Simulation summary

GGA-PBEsol predicts that InGaAlAs₃ (Cm) (uniaxial [001] strain of +0.5%) has an a of 13.60 Å, a b-axis length of 4.098 Å, a lattice parameter c of 5.838 Å, a ρ of 4.928 g cm⁻³, an average nearest-neighbor distance ⟨dNN⟩ of 2.481 Å and a shortest As–neighbor distance in the first coordination shell of 2.450 Å.
PET-MAD-S 1.6 (machine-learned potential) gives ordered Sc₀.₇₅Ga₀.₂₅N (R3̄m) a V/N of 10.8 Å^3/atom.
GGA-PBE gives MgV₄Ru (I4/mcm) a magnetic moment per atom of 0.00 μ_B/atom.
Stillinger-Weber (force field) predicts that ordered CdS₀.₂₅Se₀.₅Te₀.₂₅ (P3m1) ((0001) biaxial strain, ε = +1.5%) has an E(ε) − E(0) of 3.997 meV/atom and a mean biaxial stress (tension positive) of 1.485 GPa.
PBEsol+U gives BaAl2ZrO6 (R32) a V/N of 10.7 Å^3/atom.
MACE-MPA-0 (machine-learned potential) predicts that Sn₂Ge₅Si₅ (P3m1) has a C44 of 28.53 GPa.
EAM (force field) gives FePtNi₂ (Pmma) (uniaxial [100] strain of +1.2%) a V/N of 11.7 Å^3/atom.
GFN1-xTB (tight binding) predicts that 8H-SiC (P63mc) (+1.6% biaxial strain in the (10-10) plane, other dimensions held) has a hole eff. mass (directional harmonic avg.) of 0.987 m0. Experiment gives unstrained SiC (phase not stated) a hole mass of 1 m_e (mean value).
GGA-PBEsol predicts that BaCu2S3 (Cmcm) has a density of states N(E) averaged over approximately EF ± 0.4 eV of 0.655 states/eV per atom.
GFN1-xTB (tight binding) predicts that TaMo₃S₈ (P6̄m2) (remark: doubtful: it relaxed to a cell whose proportions differ from the given one's by over 8%) has a V/N of 17.6 Å^3/atom.
PBE+D3(BJ) predicts that Ga₂SeTe₂ (C2/m) has a mean distance between the Ga site and its first-shell neighbors of 2.679 Å.
TPSS predicts that ScInAl₂O₆ (P3̄m1) (pressurized to 9 GPa) has a computed direct band gap of 3.537 eV.
r2SCAN+D3(BJ) gives Cs₂CuF₆ (Fm3̄m) a magnetic moment per atom of 0.11 μ_B/atom.
B3PW91 predicts that ordered CdS₀.₅Te₀.₅ (P3m1) has a computed direct band gap of 1.076 eV.
HSE06@PBE predicts that GaBP2 (R3m) (-1% biaxial strain in the (0001) plane) has a computed band gap of 1.02 eV.
GGA-PBE predicts that BaAl₂HfO₆ (P4/mmm) (with the lattice vectors of BaFe₂HfO₆) has an average nearest-neighbor distance ⟨dNN⟩ of 2.033 Å and a mean distance between the aluminum site and the 6 closest atoms of 1.917 Å.
GGA-PBEsol predicts that FeCo7 (P-6m2) (+1.6% biaxial strain in the (0001) plane, other dimensions held) has a density of states N(E) averaged over approximately EF ± 0.2 eV of 0.975 states/eV per atom, a spin polarization near the Fermi level of -64.12 %, a maximum spin magnetic moment on a single atom of 2.394 Bohr magnetons and a mean biaxial stress (tension positive) of 8.860 GPa.
Stillinger-Weber (force field) gives zinc-blende CdS (F4̄3m) ((111) biaxial strain, ε = -1.5%) a V/N of 24.3 Å^3/atom. In the lab, unstrained CdS (F-43m) shows a volume of 24.81 Å³/atom (diffraction).
SCAN predicts that IrCu₂Al (P4/mmm) has a density of states N(E) averaged over approximately EF ± 0.2 eV of 0.504 states/eV per atom and an average Fermi velocity of 4.544 10⁵ m/s.
PBE+D3(BJ) predicts that BiSbTe₃ (R3m) (R3m ordering, 33% unlike pairs) has a V/N of 32.5 Å^3/atom.
PET-OMat-S (machine-learned potential) gives alpha-Sr₂VO₄ a V/N of 13.9 Å^3/atom. Experiment gives Sr2VO4 (I4/mmm) a volume of 13.22 Å³/atom (diffraction).
WC predicts that Cs₂NaMnF₆ (Fm3̄m) has a density of states N(E) averaged over approximately EF ± 0.2 eV of 0.494 states/eV per atom, a spin polarization near the Fermi level of 100 % and a maximum spin magnetic moment on a single atom of 3.589 Bohr magnetons.
vdW-DF2 predicts that VAsO₅ (P1̄) (under biaxial strain of +3% in the (001) plane, other dimensions fixed) (remark: doubtful) has a hole eff. mass (directional harmonic avg.) of 7.468 m0.
HSE06@PBE predicts that litharge (PbO) ((001) biaxial strain, ε = -1.5%) has a computed direct band gap of 3.218 eV. When unstrained PbO (P4/nmm) is measured, the smallest direct gap is 2.84 eV (300 K, optical absorption).
r²SCAN predicts that LuYZrTa (Pmm2) (pressurized to 4 GPa) has a density of states N(E) averaged over approximately EF ± 0.2 eV of 0.885 states/eV per atom and an average Fermi velocity of 2.733 10⁵ m/s.
GGA-PBE gives ordered AlP₀.₅As₀.₅ (R3m) (under biaxial strain of +2.4% in the (0001) plane, other dimensions fixed) a lowest ω_opt(Γ) (< 0 if imaginary) of 95.92 cm^-1.
rev-vdW-DF2 gives ordered WSe₁.₅Te₀.₅ (P3m1) (pressurized to 4 GPa) a V/N of 20.3 Å^3/atom.
GGA-PBEsol predicts that MnFeCo₄Ni₂ (P3m1) ((0001) biaxial strain, ε = -1%) has a density of states N(E) averaged over approximately EF ± 0.2 eV of 1.153 states/eV per atom, a spin polarization near the Fermi level of -25.97 %, a maximum spin magnetic moment on a single atom of 2.149 Bohr magnetons, an E(ε) − E(0) of 3.491 meV/atom and a mean biaxial stress (tension positive) of -5.467 GPa.
r²SCAN predicts that CuLi2Sb (Fm-3m) (on the lattice of NaLi2Sb) has a magnetic moment per atom of 0.00 μ_B/atom.
GGA-PBE gives NaLiNb2O6 (R3) (+1.6% biaxial strain in the (11-20) plane) a computed direct band gap of 3.132 eV.
SevenNet-l3i5+D3(BJ) (machine-learned potential) predicts that 1T-HfSe₂ has a Voigt–Reuss–Hill shear modulus of 22.10 GPa, an E_VRH of 55.70 GPa, a C11 of 100.3 GPa, a C12 of 29.96 GPa, a C13 of 16.18 GPa and a C33 of 49.15 GPa.
GGA-PBEsol gives YSc₄InN₆ (Cm) an electron effective mass of 0.24 m0.